Calculated properties

Q: What does rigid-ion Morse (force field) give for BaSc2ZrO6 (P4/mmm)?
A: The lowest ω_opt(Γ) (< 0 if imaginary) is -216.8 1/cm.

Q: What does AM05 give for NbVO4 (P2_1, no. 4) (spins ferromagnetic) (remark: doubtful)?
A: The net magnetic moment μ is 0.32 Bohr magnetons per atom.

Task: estimate the r2SCAN result for WMoRu5Ir (Amm2).
Answer: largest W–ligand distance in the first coordination shell 2.764 Å

Task: estimate the PBE result for ZrTi2Cr2N5 (R3m).
Answer: electronic density of states near the Fermi level (within about 0.2 eV) 0.362 states/eV per atom, spin polarization P close to the Fermi level -20.81 % and maximum site-projected spin moment 2.315 μ_B

Task: estimate the PBE+D4 result for willemite-II trisilicon tetranitride (I-43d, no. 220).
Answer: computed Eg 4.03 eV
Measurements on Si3N4 (amorphous) find a band gap of 5.0 eV (stoichiometric).

Task: estimate the PBE result for PdTiSi2 (Pmn2_1, no. 31) (+3% uniaxial strain along [100]).
Answer: lattice parameter along the a axis 4.034 Å, unit-cell parameter b 5.748 Å, cell length c 5.060 Å, density ρ 5.958 g cm⁻³, ⟨dNN⟩ 2.558 Å and distance from titanium to the closest atom in its first coordination shell 2.599 Å

Task: estimate the PBE result for Cu2AlGaO4 (P-3m1).
Answer: conduction-band effective mass 0.55 m₀

Task: estimate the PBEsol result for ordered Ga0.5Al0.5N (R3m, no. 160).
Answer: bulk modulus B0 195 GPa

Task: estimate the PBEsol result for ordered Zn0.8Cd0.2S (I-4m2, no. 119).
Answer: density ρ 4.379 g cm⁻³, ⟨dNN⟩ 2.344 Å, lattice parameter along the a axis 3.842 Å, cell length c 27.45 Å and mean Zn-site bond distance (CN = 4) 2.328 Å

Task: estimate the PBE result for a freestanding sheet of titanous chloride (TiCl3) (on the lattice of AlCl3).
Answer: E_vac − EF 5.22 eV

Task: estimate the PBE result for ordered Hg0.5Zn0.5Se (P3m1, no. 156) (-0.8% biaxial strain in the (0001) plane).
Answer: energy difference ΔE with respect to the unstrained lattice 1.086 meV/atom and average in-plane stress (tensile positive) -0.666 GPa

Task: estimate the PBE result for germanium(IV) selenide (GeSe2) (I-42d, no. 122) (+4.5% uniaxial strain along [001], other dimensions held).
Answer: ⟨dNN⟩ 2.413 Å, distance from selenium to the closest atom in its first coordination shell 2.413 Å and largest Se–ligand distance in the first coordination shell 2.413 Å

Q: What does PBEsol give for wurtzite SiGe (P63mc) (-2.4% biaxial strain in the (0001) plane, other dimensions held) (remark: without LO-TO splitting)?
A: The maximum zone-center phonon frequency (no LO-TO splitting) is 426 1/cm.
When Si0.5Ge0.5 (diamond-type random alloy, Fd-3m) is measured, the highest zone-centre phonon is 490 cm⁻¹ (film, 300 K, Raman scattering).

Q: What does PBEsol give for NbYPb2O6 (Fm-3m, no. 225) (remark: doubtful)?
A: The orientationally averaged effective hole mass (harmonic average) is 1.696 m₀.

Task: estimate the r2SCAN+rVV10 result for MnBaSb2 (I4/mmm, no. 139) (remark: not the ground state).
Answer: electronic density of states near the Fermi level (within about 0.2 eV) 0.496 states/eV per atom, spin polarization P close to the Fermi level -40.98 % and maximum site-projected spin moment 4.228 μ_B
Experiment gives it an ordered moment of 3.95 μB (for Mn, at 4 K, by neutron diffraction, on a single crystal).

Task: estimate the HSE06@PBE result for LiF (Fm-3m) (+1% uniaxial strain along [001], other dimensions held).
Answer: computed Eg 10.93 eV
In experiments on unstrained LiF (Fm-3m), the band gap is 14.0 eV.